| Compound | Symmetry | Method | Bulk modulus B_0 [GPa] | experiment |
|---|---|---|---|---|
| cubic PdAlSn | F-43m | PBEsol | 105 | - |
| tetragonal Ta3MoW4 | P4/mmm | PET-OMAD-S (machine-learned potential) | 244 | - |
| hcp Cd | - | PBEsol | 53 | bulk modulus = 46.7 GPa (hcp) |
| hexagonal MgPd2Zn3 | P6/mmm | PBEsol | 114 | - |
| triclinic Pb3PO4F3 | P1 | PBEsol | 17 | - |
| cubic FeRu3Si4 | Im-3m | PBEsol | 271 | - |
| rhombohedral WB2 | R-3m | PET-OMAD-S (machine-learned potential) | 299 | WB2 (P63/mmc): bulk modulus = 349 GPa (powder, ultrasonic) |
| tetragonal NiRh2Zn3 | P4/mmm | PBEsol | 190 | - |
| cubic BaMgGe | F-43m | PBEsol | 34 | - |
| trigonal Ti3TaGe2 | P-3m1 | HSE06 | 159 | - |
| hexagonal Au3Cu2In | P-6m2 | PET-OMat-S (machine-learned potential) | 105 | - |
| rock salt ZrC | - | PBEsol | 237 | bulk modulus = 214.2 GPa (NaCl type (B1), 298 K, porous sample, density 6.118 g/cm3) |
| Zr2RuAl3 | R-3m | PBEsol | 145 | - |
| ZrV3P2 | I4mm | HSE06 | 198 | - |
| tetragonal K2TeCl4 | I4/mmm | PET-MAD-S 1.6 (machine-learned potential) | 14 | - |
| tetragonal Sr2Ir2InSi | P4mm | PBEsol | 54 | - |
| VMo5Ge2 | P-4m2 | MACE-MPA-0 (machine-learned potential) | 244 | - |
| orthorhombic Mo5Al | Cmmm | PET-OMat-S (machine-learned potential) | 219 | - |
| hR24-WB3 | R-3m | PET-OMAD-S (machine-learned potential) | 268 | - |
| rhombohedral FeGeF6 | R-3 | PET-OMat-S (machine-learned potential) | 23 | - |
| tetragonal BaZnGaSn2 | I-4m2 | PBEsol | 48 | - |
| tetragonal Rb4TlF5 | I4 | PET-MAD-S 1.6 (machine-learned potential) | 30 | - |
| Zr2SiSb3 | P-4m2 | SevenNet-l3i5 (machine-learned potential) | 91 | - |
| monoclinic In2Ga2SSe3 | Cm | PET-OMat-S+D3(BJ) (machine-learned potential) | 30 | - |